formula; space group; system; theory; calculated band-gap energy [eV]; experiment
CaAuAgIn; F-43m; -; optB88-vdW; 0.0; -
TiSi2-type Al2Ru; -; (010) face, 8.0 Å thin film; HSE06; 0.0; bulk Al2Ru (Fddd): band gap = 0.3 eV (polycrystal, 95% dense, Arrhenius fit of resistivity above 500 K)